Calculated properties

Compound, Symmetry, Case, Method, Remark, Result, observed
Ge1 N2 O1 Ti1 (010) surface, No. 9, 9.0 Å film, DFT-PBEsol, -, specific surface energy 1.40 J/m2, -
Hf2PdCu2, P4/mbm, "Ag substituting for Pd, 1 in 6", DFT-r2SCAN, -, density of states within about 0.4 eV of the Fermi energy 0.714 states/eV per atom, -
Ag3 Au1, No. 139, -, HSEsol, doubtful, density of states within about 0.4 eV of the Fermi energy 0.228 states/eV per atom, -
Ag9 In4, No. 215, "neutral Ag antisite on the In site (9-fold site), 52-atom cell, Ag-rich", PET-OMat-S (machine-learned potential), -, E_f -0.10 eV, -
Mg5Ni3O8, R-3m, "neutral O vacancy (next to 3 Mg and 3 Ni), 32-atom cell", DFT-r2SCAN, -, average nearest-neighbor outward relaxation at the defect site -0.018 angstrom; displacement d_max of the most displaced host atom 0.093 angstrom, -
Au1 Co1 In3 (112̄0) surface, No. 156, 4.5 Å film, DFT-HSE06, -, workfunction 4.20 eV, -
Al3 Cr1 O8 Zn2, No. 166, "neutral Al antisite on the Zn site, 28-atom cell", DFT-PBEsol, doubtful: the result may have an error that comes from the set-up or the analysis, theoretical width of the largest electronic gap close to E_F 1.836 eV, -
alpha-VIr, No. 65, -, BEEF-vdW, -, cell volume per atom 13.9 A^3/atom, volume = 13.67 Å³/atom (diffraction)
Al8 Au1, No. 139, -, DFT-r2SCAN, -, density of states within about 0.2 eV of the Fermi energy 0.306 states/eV per atom, -
Pt2Ni, I4/mmm, "(001) surface, 16.5 Å film", HSEsol, doubtful: it includes the strain energy of another functional's geometry, specific surface energy 2.04 J/m2, -
Sn3Ge5Se5Te3, Cm, "As substituting for Se (site 1 of 4), 1 in 10", DFT (LDA), -, theoretical width of the largest electronic gap close to E_F 0.484 eV; theoretical highest occupied to lowest unoccupied eigenvalue gap 0.000 eV, -
Heusler TiCu₂Al, -, "Hf replacing Ti, 1 in 8", PET-OMAD-S (machine-learned potential), -, ΔE_sub -0.01 eV, -
Pd6 Sb2 Si1 (101̄0) surface, No. 189, 18.1 Å film, DFT (LDA), -, workfunction 4.86 eV, -
Mn2CoZn, F-43m, "(110) surface, 8.0 Å film", DFT-PBEsol, doubtful, average nearest-neighbour interatomic distance 2.397 angstrom; slab thickness d between the centres of the outermost atoms 7.291 angstrom; shortest nearest-neighbor distance 2.357 angstrom, -
tetragonal strontium molybdate, -, "H replacing O, 2.5% H", DFT-r2SCAN, "doubtful: differences from other cells or methods may come from unequal k-meshes, smearings or other settings", maximum atom-resolved spin moment 0.451 μB, -
As1 Cl1 Nb1 O5 Rb1, No. 129, -, r2SCAN+rVV10, -, theoretical width of the largest electronic gap close to E_F 3.746 eV; theoretical highest occupied to lowest unoccupied eigenvalue gap 3.746 eV, -